DFT results

| Compound | Symmetry | System | Method | Remark | Highest optical phonon frequency at Γ [cm^-1] | experiment |
|---|---|---|---|---|---|---|
| Ni2Ga2Sn | P-3m1 | - | PBEsol | without LO-TO splitting | 267 | - |
| TaIrSi | F-43m | under biaxial strain of -2.25% in the (001) plane | r2SCAN | without LO-TO splitting | 309 | - |
| Sc2CoAl8 | P4/mmm | - | MACE-MPA-0 (machine-learned potential) | without LO-TO splitting | 359 | - |
| GeSiC2 | P-6m2 | under 3 GPa | r2SCAN+D3(BJ) | without LO-TO splitting | 960 | - |
| CaHOF | R3m | under biaxial strain of +0.8% in the (0001) plane | HSE06 | without LO-TO splitting | 3726 | - |
| Ag2CdGeS2Se2 | Fmm2 | - | PBEsol | without LO-TO splitting | 339 | - |
| Ca2IrNi | R3m | at the lattice parameters of Sr2IrNi | rVV10 | without LO-TO splitting | 242 | - |
| ZnSb2Se | R3m | on the lattice of ZnSb2Te | PBEsol+D3 | without LO-TO splitting | 211 | - |
| C54 TiSi2 | Fddd | -1.2% uniaxial strain along [100] | r2SCAN | without LO-TO splitting | 442 | - |
| Sr5SSe4 | I4/mmm | - | r2SCAN | without LO-TO splitting | 234 | - |
| WOBr2I2 | C2/m | - | vdW-DF-cx | without LO-TO splitting | 571 | - |
| GaAs | P42/mnm | (001) biaxial strain, ε∥ = +3.6%, ε⊥ = 0 | HSE06 | without LO-TO splitting | 262 | unstrained GaAs (F-43m): highest zone-centre phonon = 269 cm⁻¹ (far-infrared ellipsometry) |
| Au4Cu3 | I4/mmm | - | PBEsol | without LO-TO splitting | 218 | - |
| CdCaTe2 | P4/mmm | - | vdW-DF3-opt1 | without LO-TO splitting | 190 | - |
| LaAg2Al2 | I4/mmm | under 1.5 GPa | PET-OMAD-S (machine-learned potential) | doubtful: it relaxed to a cell whose proportions differ from the given one's by over 8%; without LO-TO splitting | 350 | - |
| GaB3As3P | P3m1 | - | HSE06 | without LO-TO splitting | 738 | - |
| ZnGa3Al4 | Imm2 | - | PET-OMAD-S (machine-learned potential) | without LO-TO splitting | 330 | - |
| VFe3Se4 | P-43m | - | PET-OMat-S (machine-learned potential) | without LO-TO splitting | 297 | - |
| eta-Hf3N2 | R-3m | - | r2SCAN+D3(BJ) | without LO-TO splitting | 527 | - |
| KBeSb | P-6m2 | - | r2SCAN | without LO-TO splitting | 502 | - |
| CsRbMg2As2 | P4mm | - | PBEsol | without LO-TO splitting | 285 | - |
| Cs2NaGaH6 | Fm-3m | - | r2SCAN | without LO-TO splitting | 1396 | - |
| NaInS2 | R3m | - | PET-OMat-S (machine-learned potential) | without LO-TO splitting | 271 | NaInS2 (rhombohedral layered, R-3m): highest zone-centre phonon = 293 cm⁻¹ (film, 300 K, Raman) |
| SrLaAg2Ga2 | P-3m1 | +2.4% strain along [11-20], no Poisson relaxation | PBEsol | doubtful: it relaxed to a cell whose proportions differ from the given one's by over 8%; without LO-TO splitting | 158 | - |